Computed values

| compound | symmetry | system | method | remark | calculated band gap Eg [eV] | observed |
|---|---|---|---|---|---|---|
| sodium thiophosphate (Na₃PS₄) | - | film, in (001) orientation,, ca. 14 Å thick, in the ordered crystal's own setting | HSE06@PBE | - | 3.56 | - |
| O₆SnTi₂ | C222 | - | r2SCAN | - | 4.09 | - |
| ordered Sb₂Se₁.₅S₁.₅ | P2/m | - | optB88-vdW | doubtful: so small a gap may close between the k-points | 0.08 | Sb2Se1.5S1.5 (alloy, Pnma): band gap = 1.33 eV (nanostructure, optical absorption) |
| zincblende indium antimonide | - | (110) slab, 4.7-Å-thick slab | PBE | - | 1.03 | bulk InSb (zincblende, F-43m): band gap = 0.18 eV (298 K) |
| Al₂In₃N₆Sc | Cm | - | PBEsol | - | 1.26 | - |
| HfS₄Sn | P2₁ | (100) slab, 12.4-Å-thick slab | RPBE | - | 0.60 | - |
| beta-silicon nitride | P6₃/m | - | PBEsol | - | 4.01 | Si3N4 (amorphous): band gap = 5.0 eV (stoichiometric) |
| In2GaP3 | I-4m2 | (100) surface, 6.1 Å film | HSE06@PBE | - | 1.01 | - |